{"formula": "SrO2", "sg": "C2/c", "xc": "r2SCAN", "average volume per atom [Å3/atom]": 15, "measured": "SrO2 (I4/mmm): volume 13.76 Å³/atom (diffraction)"}
{"formula": "Mg₁₁CdZn₁₂O₂₄", "sg": "Pm", "xc": "r²SCAN+rVV10", "average volume per atom [Å3/atom]": 12}
{"formula": "CsRb₂VSe₃S", "sg": "Pnma", "xc": "r²SCAN+rVV10", "crystallographic density Dx [g/cm³]": 3.90, "energy above the convex hull of competing phases [meV/atom]": -9, "energy of cohesion [eV per atom]": 3.66}
{"formula": "KB₄CN₃", "sg": "Cmcm", "xc": "r2SCAN", "shear modulus [GPa]": 59, "Young's modulus (Y) [GPa]": 145}
{"formula": "MgHfNb₆O₁₁", "sg": "P2₁/m", "case": "(111̄)-oriented surface", "xc": "r2SCAN", "surface energy σ [J m⁻²]": 1.4}
{"formula": "MoGe2", "sg": "Fddd", "xc": "r2SCAN", "shear modulus [GPa]": 76, "Young's modulus (Y) [GPa]": 194}
{"formula": "Li₁₇MnN₆", "sg": "Pmm2", "xc": "r2SCAN", "crystallographic density Dx [g/cm³]": 1.59, "energy above the convex hull of competing phases [meV/atom]": 83, "energy of cohesion [eV per atom]": 2.85, "total density of states (TDOS) at EF [per eV per atom]": 0.05}
{"formula": "Ni₃GaSi₅", "sg": "C2/c", "xc": "r2SCAN", "crystallographic density Dx [g/cm³]": 5.42, "energy above the convex hull of competing phases [meV/atom]": -8, "energy of cohesion [eV per atom]": 4.84, "total density of states (TDOS) at EF [per eV per atom]": 0.17}